DFT results

When AlB2-type HfB2 (P6/mmm) (+2.4% biaxial strain in the (0001) plane) is calculated with MACE-MPA-0 (machine-learned potential), the atomic volume is 10 A^3/atom. Experiment gives unstrained HfB2 (P6/mmm) a volume of 9.90 Å³/atom (diffraction).
When SnSi3Ge4 (P3m1, trigonal) is calculated with GGA-PBE, the atomic volume is 24 A^3/atom.
When Ba2Cu2PSb (P-6m2, hexagonal) ((0001)-plane biaxial strain: -1%) is calculated with GGA-PBEsol, the lattice strain Δd/d0 of the (0001) planes is 0.693 %.
We ran GGA-PBE on Ta2O5 (Cmmm) (+3% shear strain between [010] and [100]) (remark: doubtful) and found that its electron effective mass m* is 0.44 m0.
When Fe2CoPt (Amm2, orthorhombic) (uniaxially strained by +3% along [001]) is calculated with GGA-PBE, the atomic volume is 13 A^3/atom.
We ran GGA-PBE on Cd2SnGeO6 (R3, rhombohedral) ((0001) in-plane biaxial strain of +2.4%, no out-of-plane cell relaxation) and found that its electron effective mass m* is 0.13 m0.
When PbZnTe2 (P3m1) is calculated with LDA, the atomic volume is 34 A^3/atom.
When SiGe5N8 (Pm, monoclinic) (uniaxial strain ∥ [010]: -1.5%, transverse dimensions constant) is calculated with GGA-PBEsol, the computed Eg^dir is 2.610 eV.
We ran HSE06@PBE on w-BN (P63mc, hexagonal) ((0001)-plane biaxial strain: +0.75%) and found that its computed Eg^dir is 9.786 eV. In the lab, BN (hexagonal (layered), P63/mmc) shows a smallest direct gap of 6.42 eV (film, 300 K, photocurrent excitation spectroscopy).
We ran GW (G0W0 from LDA) on MgZnO2 (P3m1, trigonal) (uniaxially strained by -1% along [1-100]) and found that its computed Eg^dir is 3.633 eV. In experiments on MgZnO2 (alloy, P63mc), the band gap is 4.5 eV (film).
We ran MACE-MPA-0 (machine-learned potential) on TaNbO4 (Cmmm, orthorhombic) (at 20 gigapascals) and found that its atomic volume is 11 A^3/atom.
We ran HSE06+D3(BJ) on an atomically thin sheet of In5GaTe2Se4 (remark: doubtful) and found that its ionization potential is 6.0 eV.
When MoPtNi (Imm2) is calculated with LDA, the atomic volume is 13 A^3/atom.
We ran PBE+D3(BJ) on WMoS4 (P-6m2, hexagonal) ((0001)-plane biaxial strain: +1.5%) and found that its atomic volume is 18 A^3/atom.
We ran GGA-PBE on Al3PAsSb (P3m1, trigonal) (uniaxially strained by -2% along [11-20]) and found that its computed Eg^dir is 0.463 eV.
We ran LDA on Ga2AsBr (R3m) (-0.5% biaxial strain in the (0001) plane) and found that its lowest zone-centre optic mode frequency (negative when imaginary) is 36.25 1/cm.
We ran HSE06@PBE on MgLu2O4 (I4/mmm, tetragonal) and found that its computed bandgap energy is 5.2 eV.
We ran MACE-MPA-0 (machine-learned potential) on Sr2AlTaTe6 (C2/m) and found that its lowest zone-centre optic mode frequency (negative when imaginary) is -43.58 1/cm.
When Al2SeS (P3m1, trigonal) is calculated with HSE06@PBE, the computed bandgap energy is 2.1 eV.
We ran LDA+U on Li2PbTiO4 (I-4m2, tetragonal) and found that its atomic volume is 12 A^3/atom.
When Zr4TiC2N3 (I4/mmm, tetragonal) is calculated with SevenNet-0 (machine-learned potential), the C44 is 95.95 GPa, the Hill-averaged Poisson ratio is 0.272, the longitudinal sound speed in the polycrystalline material is 7.720 km/s, the transverse sound velocity vt of the polycrystalline aggregate is 4.320 km/s and the θD from elastic constants is 623.5 K.
When ZrWC (P3m1, trigonal) is calculated with GGA-PBE, the formation energy from the elements is -0.4 eV per atom.
When TiGe3O8 (Immm) is calculated with GGA-PBE, the computed Eg^dir is 1.595 eV.
When Na2S (Fm-3m, cubic) is calculated with GW (G0W0 from PBE), the computed Eg^dir is 4.502 eV.